Simulation summary

[HSE12s] FeIrNiGa (space group F-43m): near-Fermi-level density of states (DOS, window half-width ≈ 0.2 eV) = 0.179 states/eV per atom, electron spin polarization in an energy window around E_F = 23.00 %, max. atomic spin moment m_s = 3.854 Bohr magnetons
[LDA] PtPd3Ge4 (space group Pm): near-Fermi-level density of states (DOS, window half-width ≈ 0.2 eV) = 0.283 states/eV per atom
[WC] hcp nickel (space group P6_3/mmc), uniaxial strain ∥ [0001]: +3%: near-Fermi-level density of states (DOS, window half-width ≈ 0.2 eV) = 1.895 states/eV per atom, mean Fermi speed = 2.285 10⁵ m/s, electron spin polarization in an energy window around E_F = -81.84 %, max. atomic spin moment m_s = 0.656 Bohr magnetons [experiment: unstrained Ni (Fm-3m): ordered moment = 0.62 μB (for Ni, neutron scattering)]
[mBEEF] ScTa2Ga4 (space group I4/mmm), (001) biaxial strain, ε_∥ = +1.5%, ε_⊥ = 0: near-Fermi-level density of states (DOS, window half-width ≈ 0.2 eV) = 0.384 states/eV per atom